Q: What does band alignment in G0W0 (on r2SCAN's bands) give for the (010) surface of Mg3WN4 [Pmn21] (remark: about 1.5 eV less on a face of like energy)?
A: The G0W0 ionization potential of the most stable surface is 7.30 eV and the electron affinity χ at the G_0W_0 level is 2.38 eV.

Task: estimate the DFT-r2SCAN result for AgSCN [C2/c].
Answer: average volume per atom 18 Å³/atom
In experiments on it, the volume is 17.71 Å³/atom (diffraction).

Q: What does RPBE give for the (001) surface of Au₆Cu₆Y [Immm]?
A: The ΔE_ads of undissociated CO₂ at the RPBE level is -0.36 eV.

Q: What does DFT-r2SCAN give for Nb₃ScPb₄O₁₃ [R3m]?
A: The mass per unit volume is 7.48 g/cm³, the energy above the convex hull of competing phases is 7 meV atom⁻¹ and the E_coh per atom is 5.87 eV/atom.

Task: estimate the DFT-r2SCAN result for a neutral vacant S site (Va_{S}) in Ca₃LiSiS₃ [I-43m].
Answer: vacancy-induced Δμ_tot 0.00 μ_B

Q: What does DFT-r2SCAN give for Pb₆Ca₃Sb₆H [Cm] (non-spin-polarized)?
A: The mass per unit volume is 6.83 g/cm³, the E_coh per atom is 2.95 eV/atom and the D(EF) is 0.233 per eV per atom.

Q: What does r2SCAN+U give for BaSrMn2O5 [Pbam]?
A: The maximum local magnetic moment is 3.22 μ_B, the saturation magnetization is 0.00 T and the energy by which FM order is favored over the best competing order is -19 meV per magnetic atom.

Q: What does r2SCAN+rVV10, against HSE06's band edges give for interstitial H in Ge4TeSe3 [Pmn21]?
A: The trap depth of the deepest defect level, relative to the nearest band edge is 0.36 eV, the donor ionization energy is 0.52 eV, the energy of the defect's acceptor level (E_VBM = 0) is 0.36 eV and the formation energy of interstitial H⁺ with the Fermi level at the valence band maximum is 1.27 eV.

Q: What does DFT-r2SCAN give for Sc2Si2O7 [P41212]?
A: The average volume per atom is 11 Å³/atom.
As measured, Sc2Si2O7 (C2/m) has a volume of 11.47 Å³/atom (diffraction).

Task: estimate the DFT-r2SCAN result for Al₂BeGeN₄ [I-4].
Answer: average volume per atom 10 Å³/atom

Task: estimate the DFT-r2SCAN result for ScCuSr₂O₃Se [P4/nmm].
Answer: net spin moment 0.0 μB per atom

Task: estimate the DFT-r2SCAN result for Sc₁₆PtSi₁₅O₅₆ [R-3m].
Answer: average volume per atom 9 Å³/atom

Q: What does r2SCAN+rVV10 give for WAg₄S₅ [I-4]?
A: The formation energy per atom is -0.2 eV/atom.

Task: estimate the DFT-HSE06 result for LiHTeO₄ [Pc].
Answer: calculated minimum vertical gap between the valence and conduction bands 4.48 eV

Q: What does DFT-r2SCAN give for the (101) surface of Sn₃Zn₂Sb₂O₁₃ [P-1]?
A: The surface energy is 1.4 J m⁻².

Task: estimate the r2SCANh result for Ruddlesden-Popper Sr2TiO4 [I4/mmm].
Answer: formation energy per atom -3.4 eV/atom
When Sr2TiO4 (I4/mmm) is measured, the formation enthalpy is -2287.4 kJ/mol (298 K).